Calculated properties

DFT (PBE) gives Hf₂Ta₂NbC₅ (R3̄m, No. 166) (+1% equibiaxial strain in (0001)) a volume of 11.7 Å³ per atom.
WC predicts that ordered In₀.₅Ga₀.₅N (R3̄m, No. 166) has an electron effective mass of 0.29 electron masses.
DFT (PBEsol) predicts that Hf₃SiO₈ (Immm, No. 71) (under uniaxial strain of +1.6% in the [010] direction) has a longest distance from Si to its first shell of neighbours of 1.908 Å and a mean transverse strain of -0.179 %.
mBJ predicts that tantala (Pbam, No. 55) (remark: doubtful) has a hole mass (harmonic mean over directions) of 5.545 m_e.
MS2 predicts that NbWO₄ (I4̄m2, No. 119) has a formation energy of -2.15 eV per atom.
r2SCAN+SOC gives TaNb₂HfC₃ (R3m, No. 160) a density of states within about 0.2 eV of the Fermi level of 0.471 states/eV per atom.
PET-OMat-S (machine-learned potential) predicts that Ni2SbBr (P-4m2) has a lowest optical phonon at the zone centre (negative if imaginary) of 72.55 cm⁻¹.
r2SCAN0 gives cubic perovskite rubidium cadmium chloride (using the CsCdCl₃ cell parameters) a calculated smallest direct gap of 4.825 eV.
DFT (PBE) gives CaPbHf₂O₆ (Amm2, No. 38) an electron effective mass of 0.72 electron masses.
DFT (r2SCAN) predicts that TaNbC (P3m1, No. 156) (+3% equibiaxial strain in (112̄0)) (remark: doubtful) has a mean Fermi velocity of 3.068 10⁵ m/s.
DFT (PBEsol) predicts that TiSi₇C₈ (P3m1, No. 156) has a calculated band gap of 0.80 eV.
SevenNet-0+D3(BJ) (machine-learned potential) gives potassium niobium oxide (Pm3̄m, No. 221) (-0.75% equibiaxial strain in (110)) a lowest optical phonon at the zone centre (negative if imaginary) of -184.6 cm⁻¹.
DFT (PBEsol) predicts that HfVS₄ (R3̄m, No. 166) has a density of 5.647 g/cm³, a mean distance to the nearest neighbour of 2.507 Å, a lattice constant a of 4.145 Å, a lattice constant c of 21.20 Å and a mean distance from the S site to its first shell of neighbours of 2.710 Å.
MACE-MPA-0 (machine-learned potential) predicts that MgZn₅O₆ (R3, No. 146) (-2% equibiaxial strain in (0001)) has a volume of 12.1 Å³ per atom.
PET-OMat-S (machine-learned potential) predicts that ordered Ga₀.₄Al₀.₆Sb (Cm, No. 8) (-1.5% equibiaxial strain in (001)) has a volume of 29.6 Å³ per atom.
PET-MAD-S 1.6 (machine-learned potential) gives wurtzite HgSe (P63mc) a volume of 29.8 Å³ per atom. As measured, HgSe (F-43m) has a volume of 28.15 Å³/atom (diffraction).
PBE+rVV10L gives tetragonal PbTiO3 (P4mm) (remark: doubtful: it relaxed to a cell whose proportions differ from the given one's by over 8%) a volume of 13.2 Å³ per atom. As measured, it has a volume of 12.68 Å³/atom (298 K, diffraction).
DFT (PBE) gives orthorhombic MnNiGe (under uniaxial strain of +1.2% in the [010] direction) a magnetic moment of 1.00 μB per atom.
DFT (PBE) predicts that TiNbVN₃ (P3m1, No. 156) has a lattice constant a of 2.875 Å, a lattice constant c of 8.223 Å, a density of 6.593 g/cm³, a mean distance to the nearest neighbour of 2.133 Å, a shortest distance from Ti to its first shell of neighbours of 2.157 Å and a longest distance from Ti to its first shell of neighbours of 2.159 Å.
DFT (PBEsol) gives cubic hafnia a volume of 10.7 Å³ per atom. Experiment gives it a volume of 11.15 Å³/atom (diffraction).
DFT (PBEsol) gives a sheet of GeBiSbTe4 (remark: doubtful) an electron affinity of 4.79 eV.
DFT (PBEsol) gives K₂Hf₂O₅ (Pnna, No. 52) (-1.5% equibiaxial strain in (001)) a lattice constant a of 5.694 Å, a lattice constant b of 10.48 Å, a lattice constant c of 8.792 Å, a density of 6.519 g/cm³, a mean distance to the nearest neighbour of 2.132 Å and a shortest distance from K to its first shell of neighbours of 2.510 Å.
WC gives AuZn₂ (Fm3̄m, No. 225) (using the AuAl₂ cell parameters) a calculated band gap of 0.00 eV.
PBE+U predicts that KTl2VF6 (P-1) has a lattice constant a of 6.199 Å, a lattice constant b of 6.305 Å and a lattice constant c of 6.397 Å.